Calculated properties

demicheleite-(Br) (bismuth thiobromide), +3.6% biaxial strain in the (010) plane, other dimensions held | rev-vdW-DF2 | computed lowest direct band-gap energy E_dir: 1.943 eV [measured: BiSBr (Pnma): smallest direct gap 1.97 eV (nanostructure, diffuse reflectance)]
LaCuGe (P-6m2, #187), +0.75% biaxial strain in the (0001) plane | SCAN | density of electronic states g(E) within roughly 0.2 eV on either side of the Fermi level: 0.570 states/eV per atom | ⟨vF⟩: 2.579 10⁵ m/s | strain energy per atom: 1.029 meV/atom | mean in-plane stress (negative in compression): 1.520 GPa
Ba2Ga3Al4Ge (P-4m2), +4.5% biaxial strain in the (001) plane | PET-MAD-S 1.6 (machine-learned potential) | average volume per atom: 24.1 Å^3/atom
Ta3Ru (Pm-3n) | DFT (r2SCAN) | average volume per atom: 17.0 Å^3/atom
permingeatite (Cu3SbSe4), +1% uniaxial strain along [001] | PET-OMat-S (machine-learned potential) | average volume per atom: 23.3 Å^3/atom [measured: unstrained Cu3SbSe4 (I-42m): volume 22.59 Å³/atom (diffraction)]
GeC2As4 (Pn-3m, #224) | DFT (PBEsol) | formation energy from the elements: 1.71 eV per atom
NbWMoSe6 (Cm, #8) | r²SCAN+D3(BJ) | formation energy from the elements: -0.78 eV per atom
ordered In0.25Ga0.75P0.75Sb0.25 (P3m1, #156) | DFT (r2SCAN) | formation energy from the elements: -0.33 eV per atom